cubic LaPd3(110) on top of tetragonal CuInSe2(110) by r2SCAN+rVV10 (remark: this method failed a lab check: work of separation) → work of separation 1.97 J/m²
rhombohedral RbLaO2(10-14) on top of half-Heusler YPtSb(110) by r2SCAN+rVV10 → work of separation 0.919 J/m², shortest distance across 2.17 Å, interface dipole -2.73 eV
cubic ZrN(100) on top of cubic ZnS(100), fit 2 by r2SCAN+rVV10 → shortest distance across 2.00 Å, interface dipole -0.703 eV
tetragonal Zr3Te(110) on top of cubic AlAs(110) by r2SCAN+rVV10 → shortest distance across 2.70 Å, interface dipole -0.629 eV
tetragonal BiOCl(001) on top of rhombohedral CdCN2(11-20), fit 3 by r2SCAN+rVV10 → work of separation 0.270 J/m², shortest distance across 3.00 Å, interface dipole -0.287 eV
orthorhombic PdP2O6(010) on top of cubic PbS(100) by r2SCAN+rVV10 → shortest distance across 2.48 Å
trigonal La2O3(0001)/trigonal CaMg2N2(0001) interface by r2SCAN+rVV10 with HSE06 band edges → valence offset (film less substrate) -2.75 eV, conduction offset (film less substrate) -0.786 eV
zircon-type ZrSiO4(100)/fluorite CaF2(111) interface by r2SCAN+rVV10 with HSE06 band edges → valence offset (film less substrate) 1.34 eV, conduction offset (film less substrate) -1.66 eV
P63mc AlN(10-10) on I41/a BaAu2O4(100) by r2SCAN+rVV10 with HSE06 band edges → valence offset (film less substrate) -0.248 eV, conduction offset (film less substrate) 2.39 eV
Pm-3m Ni3Si(111) on P63/mmc GaS(0001) by r2SCAN+rVV10 (remark: this method failed a lab check: work of separation) → work of separation 0.600 J/m²
AuCu3-type TmIn3(111) on top of body-centered tetragonal In(101) by r2SCAN+rVV10 → work of separation 1.29 J/m², shortest distance across 3.22 Å, contact potential 0.111 eV
tetragonal Sr2Nb5O9(001) on top of cubic SrO(100) by r2SCAN+rVV10 (remark: this method failed a lab check: work of separation) → work of separation 1.10 J/m²
cubic TiPtGe(110) on top of rhombohedral CuAlO2(01-12) by r2SCAN+rVV10 → work of separation 1.90 J/m², shortest distance across 1.96 Å, interface dipole 0.271 eV
monolayer WS2 supported on TaS2 by r2SCAN+rVV10 → unrelaxed work of separation 0.299 J/m², spacing 3.31 Å, work function of the contact 6.14 eV, change of vacuum level on adding the sheet -0.330 eV
P-31c Ti6O(10-10) on P2/c ScNbO4(010) by r2SCAN+rVV10 (remark: this method failed a lab check: work of separation) → work of separation 2.83 J/m²
Lu2Hf4Ga3N3 in Cmcm, #63, (310) slab by DFT (r2SCAN) → work function 3.71 eV
B2 NiAl in Pm-3m by DFT (r2SCAN) → shear modulus 84 GPa, Young's modulus 218 GPa; vs experiment: shear modulus 70 GPa (single crystal, aggregate average of measured single-crystal constants), Young's modulus 206 GPa (B2)
HfS2/TeO2 bilayer by HSE06 with r2SCAN's spin-orbit shift → calculated lower sheet's gap 3.67 eV, calculated upper sheet's gap 2.01 eV
cubic GaAs(100)/orthorhombic FeP2(101) interface by r2SCAN+rVV10 with HSE06 band edges → valence offset (film less substrate) 0.406 eV, conduction offset (film less substrate) 0.0980 eV
Al/CdTe(110) Schottky junction by r2SCAN with HSE06 band edges (remark: this method failed a lab check: a barrier's change between two contacts on one III–V crystal; this method failed a lab check: a barrier's change between two nitrides or other such compounds on Si or Ge) → electron barrier 0.201 eV, hole barrier 1.04 eV; vs experiment: Al on CdTe: Schottky barrier for electrons 0.76 eV (300 K, n-type; average where reported values spread), Schottky barrier for holes 0.68 eV (interface Fermi level relative to valence band maximum)
fcc Pd(111) on top of hexagonal BeO(0001)A by r2SCAN+rVV10 → shortest distance across 2.52 Å, interface dipole 1.17 eV
MoSi2-type OsAl2(001)/cubic SrSe(100) interface by r2SCAN+rVV10 with HSE06 band edges → valence offset (film less substrate) 2.30 eV, conduction offset (film less substrate) 0.393 eV
CsCl-type TlCl(100) on top of cubic C(100) by r2SCAN+rVV10 → shortest distance across 2.21 Å
monoclinic Nb2O5(100) on top of monoclinic ScAl3N4(010) [wurtzite (11-20)] by r2SCAN+rVV10 → work of separation 2.67 J/m², shortest distance across 1.84 Å, interface dipole 1.97 eV